Calculated properties

| compound | space group | method | remark | result | experiment |
|---|---|---|---|---|---|
| RbAgSe | P63/mmc | GAM | - | calculated band gap 0.24 eV | - |
| trigonal ZnS (zinc sulfide) | P3m1 | r2SCAN meta-GGA | without LO-TO splitting | highest zone-center phonon frequency 342 cm⁻¹ | ZnS (F-43m): highest zone-centre phonon 277.5 cm⁻¹ (16 K, Raman scattering) |
| Hf4Ge3C | Pm-3m | PET-OMAD-S (machine-learned potential) | doubtful: the cell and its end members may not have kept one structure | energy of mixing from HfC and HfGe in the Fm-3m structure 313.2 meV/atom | - |
| trigonal ordered HgSe0.25Te0.75 | P3m1 | MACE-MPA-0 (machine-learned potential) | without LO-TO splitting | highest zone-center phonon frequency 148 cm⁻¹ | - |